Mg2Rh (space group I4/mmm), neutral Mg vacancy; r²SCAN with the RPA's correction; energy of a vacancy of Mg with the RPA's correction 2.36 eV
rocksalt TiN; PBEsol; mean surface energy of the equilibrium shape 1.53 J/m²; flatness of the equilibrium shape 1; elongation of the equilibrium shape 1; formation energy of a 5 nm particle -1.788 eV per atom
LiZn2GaSe4 (space group #121); r²SCAN+rVV10; volume 22.6 Å³/atom
Y5In2O2 (space group #74), (011)-oriented surface; r2SCAN; work function 3.28 eV
α-LiAlO2 (space group R-3m); G0W0 with the Bethe-Salpeter equation (from r²SCAN); energy of the lowest direct exciton by G0W0 and the Bethe-Salpeter equation 9.48 eV; calculated binding energy of the exciton that the optical gap counts 0.76 eV
4H-SiC (space group #186), (11-20)-oriented surface; the study of adsorption in HSE06+D4 (starting from r²SCAN's structures); adsorption energy of H by HSE06+D4 -0.94 eV
Mn5GeSi2 (space group #38), interstitial aluminum; r2SCAN; change of the cell's net moment with one Al atom added -1.6 μB
Cd4Se3S (space group Pmn21); DD-RSH-CAM with spin-orbit coupling; calculated band gap 2.14 eV
YBi7Zn16V8O48 (space group P1); HSE06; calculated band gap with spin-orbit coupling 3.99 eV
CuAu-I ordered InGaAs2 (space group P-4m2), (100) surface; band alignment in G0W0 (on r²SCAN's bands); ionisation energy by G0W0 5.57 eV; electron affinity by G0W0 4.87 eV
Cd2SeS (space group P3m1); derived from HSE06, and from the study of doping limits (r²SCAN+rVV10, against HSE06's band edges); span between the two doping limits 2.75 eV
PbCeV2O8 (space group #119), (100)-oriented surface, on: anion; r²SCAN+U; adsorption energy of CH3 on an anion 0.16 eV
half-Heusler LuPdBi, (110)-oriented surface; r²SCAN+rVV10; surface energy 1.34 J/m2
Ti4BeN2 (space group #63); HSE06; calculated band gap 0.00 eV
Ba3La4O9 (space group #9); HSE06; volume 17.6 Å³/atom
LaPd2In2 (space group P21/m), (001) surface; r2SCAN; surface energy 1.03 J/m2
Cs4SrBr6 (space group #167), (01-12)-oriented surface; r²SCAN+rVV10; surface energy 0.25 J/m2
Gd2Ni2Sn (space group #71); r²SCAN+rVV10; shear modulus 38 GPa; Young's modulus 101 GPa
cubic perovskite BaCeO3; r²SCAN+rVV10; density 6.22 g/cm³; energy above competing phases 51 meV/atom; cohesive energy 6.45 eV/atom; vs lab value: BaCeO3 (perovskite type, Pnma): density 6.355 g/cm³ (X-ray cell volume)
ScTaRu2 (space group #225), (110)-oriented surface; r2SCAN; surface energy 2.55 J/m2
ZnBeGe2N4 (space group Pc); a hybrid's calculation of manganese's light (HSE06 ΔSCF on r²SCAN+U's structure, scaled to measurement); energy of Mn²⁺'s emission 1.99 eV
KSbSe2 (space group #2); DD-RSH-CAM with spin-orbit coupling; calculated excess of the least direct gap over the band gap by DD-RSH-CAM 0.04 eV
Li4Pd3Ga (space group #229), (211)-oriented surface; r2SCAN; work function 3.46 eV
MgTe (space group F-43m), interstitial F; r²SCAN+rVV10, against HSE06's band edges; defect's acceptor level, above the valence-band top 0.82 eV; defect's deepest level, from the nearer band edge 0.82 eV